First-principles data

## Cu3V2Sb4 in P63/mmc, uniaxial strain ε = -2.25% along [1-100]
DFT (r2SCAN) results
density of states within about 0.4 eV of the Fermi level: 0.428 states/eV per atom
energy relative to the unstrained cell: 5.088 meV/atom
uniaxial stress, positive in tension: -3.830 GPa

## AlB5As6 in P-6m2
SevenNet-l3i5+D3(BJ) (machine-learned potential) results
volume: 18.7 Å³ per atom

## ZrSi4C5 in I-4
DFT (PBE) results
hole mass (harmonic mean over directions): 1.318 m_e

## HfZrSe3O3 in Pm
PBE+D3(BJ) results
volume: 18.4 Å³ per atom

## YScInN3 in P3m1
r2SCAN+rVV10 results
remark: doubtful
hole mass (harmonic mean over directions): 0.433 m_e

## half-Heusler TiPtGe in F-43m, +1% biaxial strain in the (111) plane
DFT (PBE) results
remark: without LO-TO splitting
top optical phonon: 235 cm⁻¹

## L10-ordered MnGa, non-spin-polarized
DFT (PBEsol) results
lattice constant a: 2.886 Å
lattice constant c: 2.877 Å
density: 8.636 g/cm³
mean distance to the nearest neighbour: 2.497 Å

## CoVTe4 in Cmmm
PW91 results
density of states within about 0.2 eV of the Fermi level: 1.120 states/eV per atom

## CuAg3Cl4 in P-43m
GFN1-xTB (tight binding) results
lowest optical phonon at the zone centre (negative if imaginary): 44.09 cm⁻¹

## Ba2ScTaO6 in P4/mmm
DFT (PBE) results
computed band gap: 1.13 eV
experiment: Ba2ScTaO6 (Fm-3m): band gap = 4.66 eV (powder, diffuse reflectance)

## Au4C3 in R-3m
DFT (PBEsol) results
volume: 14.1 Å³ per atom

## LiMn2Se4 in Fd-3m
SevenNet-0 (machine-learned potential) results
bulk modulus: 32 GPa

## brookite TiO2, +2.4% biaxial strain parallel to (001), zero out-of-plane strain
hybrid DFT (HSE06) results
computed band gap: 3.75 eV
experiment: unstrained TiO2 (brookite, Pbca): band gap = 3.2 eV

## ordered W0.75Mo0.25Se2 in P-6m2
rev-vdW-DF2 results
volume: 20.6 Å³ per atom

## ordered In2Hf0.5Zr0.5SiO7 in Cm, same cell size and shape as Y4HfZrSi2O14
HSEsol results
computed band gap: 4.18 eV

## MgScInC in P-6m2
SevenNet-l3i5 (machine-learned potential) results
energy of formation: -0.17 eV per atom

## BP in P63/mmc
rVV10 results
remark: doubtful
lowest optical phonon at the zone centre (negative if imaginary): 39.99 cm⁻¹

## orthorhombic PtSi in Pnma, +3% biaxial strain parallel to (001), zero out-of-plane strain
DFT (PBE) results
remark: doubtful
energy relative to the unstrained cell: 29.30 meV/atom

## ordered Sr0.5Ca0.5TiO3 in R3m
rigid-ion Morse (force field) results
remark: doubtful
volume: 11.7 Å³ per atom

## MoWO5 in I4mm, under an applied pressure of 20 GPa
DFT (PBEsol) results
computed band gap: 0.00 eV

## AlN in Fm-3m
DFT (PBEsol) results
remark: doubtful: it includes the strain energy of another functional's geometry
energy relative to the wurtzite structure: 102.5 meV/atom

## Mg4SeTe3 in P-4m2
DFT (PBEsol) results
remark: without LO-TO splitting
top optical phonon: 291 cm⁻¹

## AsI3 in R-3, uniaxial strain ε = +1% along [1-100]
rev-vdW-DF2 results
remark: doubtful
mean electron mass: 0.47 electron masses

## HfFe6Ge6 in P6/mmm
DFT (LDA) results
density of states within about 0.4 eV of the Fermi level: 1.017 states/eV per atom
spin polarisation near the Fermi level: -37.26 %
largest spin moment on one atom: 1.369 μB
experiment: ordered moment = 1.9 μB (for Fe, at a low temperature, by neutron diffraction, on a powder)